Computed values

Ni4TiGe3 in Im-3m was studied in PET-OMat-S (machine-learned potential) (remark: without LO-TO splitting), where its top optical phonon equals 242 cm⁻¹.
zinc silicate phase III (+1.5% shear strain between [001] and [010]) was studied in r²SCAN (remark: without LO-TO splitting), where its top optical phonon equals 1026 cm⁻¹.
CsAgLi₂Sn₂S₄ in Cm, monoclinic (on the lattice of CsKLi2Sn2S4) was studied in r²SCAN (remark: without LO-TO splitting), where its top optical phonon equals 478 cm⁻¹.
Within PET-OMAD-S (machine-learned potential), CuAu-ordered copper indium sulfide (remark: without LO-TO splitting) is found to have a top optical phonon of 298 cm⁻¹. Experiment gives CuInS2 (I-42d) a highest zone-centre phonon of 328 cm⁻¹ (infrared spectroscopy).
Within r²SCAN, wurtzite BeS in P63mc (remark: without LO-TO splitting) is found to have a top optical phonon of 606 cm⁻¹.
Within HSE06, Zr₄CN in Cmmm, orthorhombic (-1% biaxial strain in the (010) plane) (remark: without LO-TO splitting) is found to have a top optical phonon of 621 cm⁻¹.
ZrSSe in R3̄m, rhombohedral (on the lattice of PtSSe) was studied in rVV10 (remark: without LO-TO splitting), where its top optical phonon equals 347 cm⁻¹.
MgZnSe2 in P3m1 was studied in PBEsol (remark: without LO-TO splitting), where its top optical phonon equals 292 cm⁻¹.
Within PET-OMat-S (machine-learned potential), GaAl2PAs2 in Immm (remark: without LO-TO splitting) is found to have a top optical phonon of 263 cm⁻¹.
Within SevenNet-0 (machine-learned potential), ZrIn₂Al in I4̄m2, tetragonal (remark: without LO-TO splitting) is found to have a top optical phonon of 207 cm⁻¹.
Within r²SCAN, ScIn₃BN₅ in R3m, rhombohedral (remark: without LO-TO splitting) is found to have a top optical phonon of 1180 cm⁻¹.
Within r²SCAN, CsScS₂ in P6₃/mmc, hexagonal (-4.5% uniaxial strain along [1-100]) (remark: without LO-TO splitting) is found to have a top optical phonon of 377 cm⁻¹.
InGa₄AlP₆ in P3m1, trigonal was studied in PBEsol (remark: without LO-TO splitting), where its top optical phonon equals 443 cm⁻¹.
Within MACE-MPA-0 (machine-learned potential), Co₂B (dicobalt boride) in I4/mcm, tetragonal (+1.6% biaxial strain in the (001) plane) (remark: without LO-TO splitting) is found to have a top optical phonon of 471 cm⁻¹.
Nb₃Cu in Cmmm, orthorhombic was studied in rev-vdW-DF2 (remark: without LO-TO splitting), where its top optical phonon equals 226 cm⁻¹.
SrZnAsF in P4/nmm, tetragonal was studied in r²SCAN (remark: without LO-TO splitting), where its top optical phonon equals 296 cm⁻¹.